At the PET-OMAD-S (machine-learned potential) level, a Ni3Sn-type Ti3In(0001) slab (film 9.5 angstroms in thickness) shows a surface energy of 1.70 J/m2.

According to r2SCAN meta-GGA, Ga at the Si position (Ga_Si) (next to 3 Ni and 6 Pd) in PdNiSi (#157) (1-in-9 replacement) has a density of states within about 0.4 eV of the Fermi level of 0.277 states/eV per atom.

According to GGA-PBEsol, ordered ZnS0.5Se0.5 (#8) has a shortest distance between two atoms of 2.316 Å.

At the GGA-PBEsol level, a neutral Si vacancy (site 2 of 4) in SnSi4C5 (R3m) (40-atom cell) shows a mean outward shift of the defect site's first shell of neighbours of 0.248 Å and a largest shift of a host atom of 0.290 Å.

According to GGA-PBEsol, a (110)-oriented film of AlN (~11 Å thick, outermost Al replaced by In) has an electron affinity of 4.19 eV.

At the SevenNet-l3i5 (machine-learned potential) level, Fe6Co3PdNi2 (#65) shows a shear modulus (Hill average) of 67.69 GPa, a Young's modulus (Hill average) of 182.9 GPa and a Poisson's ratio (Hill average) of 0.351.

In experiments on W0.5Mo0.5SSe (alloy, P63/mmc), the optical gap is 1.74 eV (nanostructure, UV-Vis absorbance). At the PBE+D3(BJ) level, ordered W0.5Mo0.5SSe (#8) shows a theoretical band gap of 0.83 eV.

According to GGA-PBEsol, MnZnTe2 (#115) has a lattice constant a of 4.271 Å and a lattice constant c of 6.184 Å.

According to DFT-LDA, a neutral S vacancy (V_S) (site 1 of 4) in TaMo3S8 (#25) (24-atom supercell) has a density of states within about 0.4 eV of the Fermi level of 0.342 states/eV per atom.

At the GGA-PBE level, a WTiO4(1 0 0) slab (#119) (film 7.9 angstroms in thickness) shows a mean distance to the nearest neighbour of 1.897 Å, a distance between the film's outermost nuclei of 6.871 Å and a shortest distance between two atoms of 1.783 Å.

At the MACE-MPA-0 (machine-learned potential) level, Ni at the Mn position (Ni_Mn) in MnTaSe2Te2 (#187) (1-in-4 replacement) (remark: not the ground state; doubtful: it includes the strain energy of another functional's geometry) shows a substitution energy of 0.34 eV.

According to HSE06@PBE, a sheet of MgPbO2 (P4mm) (1 layer) (remark: doubtful) has an electron affinity of 1.52 eV.